First-principles data

DFT (LDA) predicts that hexagonal RbAlSiO4 (space group P63) has a calculated E_gap of 4.3 eV.
PBE+D3(BJ) predicts that hexagonal SbVBi2I2 (space group P-6m2) has a density ρ of 8.200 g cm⁻³, a mean nearest-neighbour (NN) spacing of 3.034 Å, a unit cell dimension a of 3.707 Å, a unit cell dimension c of 14.37 Å and a mean distance between the vanadium site and the 6 closest atoms of 2.867 Å.
PET-OMat-S (machine-learned potential) gives trigonal BaCd2P2 (space group P-3m1) (biaxially strained by +1.6% in the (0001) plane) a total energy per atom referenced to zero strain of 4.039 meV atom⁻¹ and a mean in-plane stress (negative in compression) of 1.464 GPa.
DFT (LDA) predicts that Ge3Si7 (space group Cm) has a unit cell dimension a of 12.80 Å, a lattice constant b of 3.865 Å, a unit cell dimension c of 9.451 Å, a density ρ of 3.383 g cm⁻³, a mean nearest-neighbour (NN) spacing of 2.348 Å and a lattice parameter β (conventional cell) of 119.5 degrees.
DFT-PBEsol gives tetragonal Ba4ScSbTa2O12 (space group P4/mmm) (-1% uniaxial deformation along [110]) a unit cell dimension a of 5.814 Å, a unit cell dimension c of 8.393 Å, a density ρ of 7.433 g cm⁻³, a mean nearest-neighbour (NN) spacing of 2.174 Å, a minimum distance from Sc to its nearest neighbors of 1.990 Å and a longest Sc–neighbour distance in the first coordination sphere of 2.233 Å.
DFT-PBEsol gives trigonal TiSiC2 (space group P3m1) (biaxially strained by +1% in the (0001) plane) a m_e* of 0.87 mₑ.
DFT (LDA) predicts that rhombohedral AgBiSbI (space group R3m) (remark: doubtful) has a stiffness matrix element C44 of 12.08 GPa and a Poisson's ratio (Hill) of 0.349.
DFT-PBE predicts that hexagonal Mo3InTe3 (space group P63/m) has a lowest optical-branch frequency at the BZ center (negative for an imaginary mode) of 28.43 cm-1.
HSEsol predicts that monoclinic Hf2TiVN4 (space group P2/m) has a max. atomic spin moment m_s of 1.804 Bohr magnetons.
PW91 predicts that Pd2CuAg (space group C2/m) (on the lattice of Pd2AuAg) has a DOS at the Fermi level of 0.561 states/eV per atom and a mean carrier speed at the Fermi energy of 5.339 10⁵ m/s.
HSEsol gives tetragonal InB2AlN4 (space group P-4m2) a calculated smallest valence-to-conduction band gap at the same k-point of 3.116 eV.
r2SCAN+D4 predicts that L12 Ag3In (remark: without LO-TO splitting) has a top zone-centre optical mode of 153 cm-1.
DFT-r2SCAN predicts that HfO2 (space group P42/nmc) has a stiffness matrix element C44 of 18.13 GPa.
PBE+D3(BJ) gives γ-GaSe (space group R3m) (+2% biaxial strain in the (0001) plane) (remark: without LO-TO splitting) a top zone-centre optical mode of 301 cm-1. When unstrained GaSe (γ, R3m) is measured, the highest zone-centre phonon is 307.4 cm⁻¹ (single crystal, 298 K, A1 mode, Raman scattering).
DFT-PBEsol predicts that chalcopyrite CuInSe2 has a cell volume per atom of 24 Å3/atom. Experiment gives CuInSe2 (I-42d) a volume of 24.30 Å³/atom (293 K, diffraction).
DFT-PBE gives orthorhombic VNbO4 (space group Cmmm) a ΔH_f of -2.5 eV/atom.
DFT-HSE06 predicts that trigonal ordered Cd0.5Zn0.5O (space group P3m1) (under uniaxial strain of -3% in the [0001] direction, other dimensions fixed) has a calculated E_gap of 1.2 eV.
optB88-vdW gives a 2D form of SnSe2 (remark: without LO-TO splitting) a top zone-centre optical mode of 249 cm-1.
PBE+U gives tetragonal VF2 (space group P42/mnm) (biaxially strained by +1% in the (001) plane) a magnetic moment of 1.0 Bohr magnetons per atom.
DFT (LDA) predicts that Ti (space group Im-3m) has a cell volume per atom of 16 Å3/atom. When it is measured, the volume is 17.68 Å³/atom (298 K, diffraction).
DFT-PBEsol predicts that hexagonal ZrP (space group P63/mmc) has a cell volume per atom of 18 Å3/atom. As measured, ZrP (Fm-3m) has a volume of 18.30 Å³/atom (diffraction).
DFT-PBE gives tetragonal GeBiInS4 (space group I-4m2) (under 2 GPa) a near-Fermi-level density of states (DOS, window half-width ≈ 0.2 eV) of 0.079 states/eV per atom.
DFT-PBE gives rhombohedral ordered Hf0.5Zr0.5O2 (space group R-3m) a calculated smallest valence-to-conduction band gap at the same k-point of 3.688 eV.
DFT-PBE predicts that tetragonal Sc2O2Se (space group I-4m2) has a stiffness matrix element C13 of 73.53 GPa, a stiffness matrix element C33 of 178.0 GPa, a stiffness matrix element C44 of 17.60 GPa and a Poisson's ratio (Hill) of 0.380.